According to r2SCAN, Sr2BN2I (No. 11) (evaluated at temperature T = 600 K) has a wavenumber below which vibrational modes carry 50% of the heat current of 40 cm⁻¹ and a wavenumber below which vibrational modes carry 90% of the heat current of 133 cm⁻¹. At the HSE06 level, Tl2Cu2SnS4 (No. 72) shows an optical dielectric constant of 7.74, an optical refractive index of 2.78, a linear birefringence of 0.053, an optical reflectivity at photon energies below Eg of 0.222 and an electronic dipole polarizability of 34.2 Å³ per formula unit. At the r2SCAN level, orthorhombic copper(II) tantalate (No. 47) shows a Δa/a (%) per 1% ΔV/V of 0.33, a relative change in lattice constant b (%) for a volume expansion of 1% of 0.33 and a Δc/c (%) per 1% ΔV/V of 0.35. According to r2SCAN+rVV10, ZnInGaSe4 (No. 82) has an E_hull of 3 meV atom⁻¹, an atomisation energy per atom of 3.34 eV/atom and a crystallographic density Dx of 5.34 g cm⁻³. At the r2SCAN+rVV10 level, Mn2HfTe4 (C2/m) shows a mean vibrational wavenumber of the Mn sublattice of 129 cm⁻¹, a mean vibrational wavenumber of the Hf sublattice of 97 cm⁻¹ and a mean vibrational wavenumber of the Te sublattice of 105 cm⁻¹. According to r2SCAN+rVV10, lead(II) oxide (No. 62) (evaluated at temperature T = 300 K) has a lattice component of thermal conductivity (κl) of 3.7 W m-1 K-1, a κL (isotopically pure) of 3.7 W m-1 K-1, a lattice thermal conductivity of a polycrystal with 100 nm grains of 3.1 W m-1 K-1, a lattice thermal diffusivity of 1.9 mm²/s, a volumetric specific heat at constant volume of 1.98 MJ/(m³ K) and a heat-capacity-weighted anharmonic phonon linewidth as a percentage of frequency of 6.5. Experimentally, PbO (phase not stated) has a thermal conductivity of 2.77 W/(m K) (ceramic, 310.9 K, bulk density 7.98 g/cm3). At the r2SCAN level, beta-NaFeO2-type magnesium silicon nitride shows an orientation-averaged linear CTE (100 K) of 0.5 ×10⁻⁶ K⁻¹, an orientation-averaged linear CTE (200 K) of 2.4 ×10⁻⁶ K⁻¹, an orientation-averaged linear CTE (300 K) of 4.0 ×10⁻⁶ K⁻¹, an orientation-averaged linear CTE (400 K) of 4.9 ×10⁻⁶ K⁻¹, an orientation-averaged linear CTE (500 K) of 5.5 ×10⁻⁶ K⁻¹ and an orientation-averaged linear CTE (700 K) of 6.2 ×10⁻⁶ K⁻¹. Experiment gives it a linear thermal expansion coefficient of 3.82 10⁻⁶/K (polycrystal, 300 K). At the r2SCAN+U level, Mg2ZnMnO4 (No. 121) (evaluated at temperature T = 600 K) shows a cubic-to-harmonic force ratio in percent at classical thermal displacements of 28, a 100 × τ_4ph⁻¹/τ_total⁻¹ for heat-carrying modes of 14 and a coherence contribution to lattice thermal conductivity in percent of 3. At the r2SCAN level, Au3AsS3 (No. 161) shows a highest thickness-shear piezoelectric coupling K² of 1.5 %, a maximum e31,f of a clamped film of 0.11 C m⁻² and an energy harvesting figure of merit in the optimum orientation of 0.14 GPa. At the HSE06 + SOC level, p-type carriers in Cu2ZnSiTe2S2 (No. 5) shows a peak relaxation-time-normalized power factor at room temperature of 19 ×10¹⁰ W/(m K² s), a peak relaxation-time-normalized power factor at 600 K of 45 ×10¹⁰ W/(m K² s) and a peak relaxation-time-normalized power factor at 900 K of 66 ×10¹⁰ W/(m K² s). According to r2SCAN, La6TeO12 (R-3) (at 300 K) has a cubic-to-harmonic force ratio in percent at classical thermal displacements of 15, a 100 × τ_4ph⁻¹/τ_total⁻¹ for heat-carrying modes of 4 and a coherence contribution to lattice thermal conductivity in percent of 8. At the HSE06 + SOC level, holes in Sr2NI (R-3m) (remark: The holes are so heavy that they may hop rather than move in bands, which the calculation assumes) shows a Seebeck coefficient (1e+18 cm⁻³ doping, 900 K) of 918 μV K⁻¹, a Seebeck coefficient (1e+19 cm⁻³ doping, 900 K) of 720 μV K⁻¹, a Seebeck coefficient (1e+20 cm⁻³ doping, 900 K) of 522 μV K⁻¹ and a Seebeck coefficient (1e+21 cm⁻³ doping, 900 K) of 323 μV K⁻¹. At the r2SCAN level, GaHfSbO6 (No. 102) shows a Fröhlich α (electrons) of 1.47, a binding energy of the electron polaron of 113 meV, an electron-polaron mass m_pol of 0.48 m₀, a hole Fröhlich coupling constant of 3.20, a polaronic binding energy of a hole of 252 meV and a m* (hole polaron) of 3.5 m₀. At the r2SCAN level, K3Tm(PO4)2 (No. 11) (evaluated at temperature T = 300 K) shows a heat-carrier mean free path (median) of 12 nm, a median group velocity vg of the heat carriers of 2.6 km s⁻¹ and a median τph (heat carriers) of 3.6 ps. According to r2SCAN+rVV10 and r2SCAN, Ba2YAlS5 (Cmc21) has a wavenumber ν̃ of the most intense IR line of 322 cm⁻¹, an intensity of the strongest IR band of 488 km/mol, a sum of infrared (IR) band intensities of 3793 km/mol and a highest polar LO phonon frequency of 507 cm⁻¹. At the r2SCAN+rVV10 level, TlCu(SO4)(OH) (No. 11) shows a phonon free energy Fph(50 K) of 102 meV atom⁻¹, a phonon free energy Fph(100 K) of 99 meV atom⁻¹, a phonon free energy Fph(200 K) of 86 meV atom⁻¹, a phonon free energy Fph(298 K) of 65 meV atom⁻¹, a phonon free energy Fph(600 K) of -28 meV atom⁻¹ and a phonon free energy Fph(1000 K) of -202 meV atom⁻¹. According to r2SCAN, Ce2(CN2)N2 (No. 164) has a phonon free energy Fph(50 K) of 81 meV atom⁻¹, a phonon free energy Fph(100 K) of 79 meV atom⁻¹, a phonon free energy Fph(200 K) of 69 meV atom⁻¹, a phonon free energy Fph(298 K) of 51 meV atom⁻¹, a phonon free energy Fph(600 K) of -37 meV atom⁻¹ and a phonon free energy Fph(1000 K) of -207 meV atom⁻¹. According to r2SCAN, half-Heusler ScPdBi (evaluated at temperature T = 600 K) has a heat-carrier mean free path (median) of 36 nm, a median group velocity vg of the heat carriers of 2.0 km s⁻¹ and a median τph (heat carriers) of 16 ps. According to r2SCAN + SOC, n-type carriers in BaLaCuSe2S (No. 63) has a Seebeck coefficient (1e+18 cm⁻³ doping, 900 K) of -576 μV K⁻¹, a Seebeck coefficient (1e+19 cm⁻³ doping, 900 K) of -379 μV K⁻¹ and a Seebeck coefficient (1e+20 cm⁻³ doping, 900 K) of -191 μV K⁻¹. At the r2SCAN level, Ba2PtH6 (No. 64) (remark: without LO-TO splitting) shows a highest Γ-point phonon frequency of 2041 cm⁻¹. At the r2SCAN + SOC level, p-type carriers in iridium(III) sulfide (No. 60) (remark: The undoped crystal's own electrons and holes change the coefficient by 10 μV/K or more up to 10¹⁸ per cm³ at 900 K, and the second set's often at heavier doping and lower temperature too. Those values hang on the gap, and on giving electrons and holes the same relaxation time. r2SCAN usually makes a gap too narrow. HSE06 gives these bands a gap of 1.70 eV) shows a (PF/τ)_max (300 K, abs(S) ≥ 100 μV/K) of 4.5 ×10¹⁰ W/(m K² s). At the r2SCAN+rVV10 and r2SCAN level, ZrSiTe4 (Cmc21) shows an average LO phonon energy of 19 meV. At the r2SCAN+U level, BaLaCrO4 (I4mm) shows a minimum chromium–oxygen bond distance d_min of 1.97 angstrom, a minimum lanthanum–oxygen bond distance d_min of 2.44 angstrom and a minimum barium–oxygen bond distance d_min of 2.54 angstrom. According to r2SCAN, CaPtIrO6 (P-31c) (at 300 K) has a κ-weighted median phonon group velocity for transport along the most conductive direction of 2.1 km s⁻¹ and a median τ of heat-carrying phonons along the κ_max direction of 15 ps. According to r2SCAN, MgZn2TeO6 (No. 15) has a mean vibrational wavenumber of the Mg sublattice of 313 cm⁻¹, a mean vibrational wavenumber of the Zn sublattice of 190 cm⁻¹, a mean vibrational wavenumber of the Te sublattice of 255 cm⁻¹ and a mean vibrational wavenumber of the O sublattice of 464 cm⁻¹. At the r2SCAN level, CuBS2 (No. 122) (evaluated at temperature T = 300 K) shows a lattice component of thermal conductivity (κl) of 12 W m-1 K-1, a κL (isotopically pure) of 12 W m-1 K-1, a lattice thermal conductivity of a polycrystal with 100 nm grains of 4.5 W m-1 K-1, a lattice thermal diffusivity of 5.0 mm²/s, a volumetric specific heat at constant volume of 2.31 MJ/(m³ K) and a heat-capacity-weighted anharmonic phonon linewidth as a percentage of frequency of 1.6. At the r2SCAN + SOC level, p-type carriers in gittinsite (CaZrSi2O7) shows a Seebeck coefficient (1e+18 cm⁻³ doping, 300 K) of 711 μV K⁻¹, a Seebeck coefficient (1e+19 cm⁻³ doping, 300 K) of 513 μV K⁻¹, a Seebeck coefficient (1e+20 cm⁻³ doping, 300 K) of 318 μV K⁻¹ and a Seebeck coefficient (1e+21 cm⁻³ doping, 300 K) of 142 μV K⁻¹. At the r2SCAN + SOC level, n-type carriers in Cu2MgSiSe4 (No. 121) shows a (PF/τ)_max (300 K, abs(S) ≥ 100 μV/K) of 1.6 ×10¹⁰ W/(m K² s) and a (PF/τ)_max (600 K, abs(S) ≥ 100 μV/K) of 4.3 ×10¹⁰ W/(m K² s). According to r2SCAN+rVV10, AgAlGeTe4 (I-4) (at 600 K) has a 50% thermal conductivity accumulation frequency at 100 nm grain size of 31 cm⁻¹ and a 90% thermal conductivity accumulation frequency at 100 nm grain size of 59 cm⁻¹. According to HSE06 + SOC, p-type carriers in LiBaBS3 (No. 14) has a peak relaxation-time-normalized power factor at room temperature of 6.8 ×10¹⁰ W/(m K² s), a peak relaxation-time-normalized power factor at 600 K of 16 ×10¹⁰ W/(m K² s) and a peak relaxation-time-normalized power factor at 900 K of 22 ×10¹⁰ W/(m K² s). According to r2SCAN+rVV10 and r2SCAN, GaSiS3 (No. 162) has a wavenumber ν̃ of the most intense IR line of 528 cm⁻¹, an intensity of the strongest IR band of 974 km/mol, a sum of infrared (IR) band intensities of 2105 km/mol and a highest polar LO phonon frequency of 560 cm⁻¹. According to r2SCAN+rVV10, NaInBr4 (No. 19) has a gravimetric heat capacity at constant volume (298 K) of 0.317 J/g·K.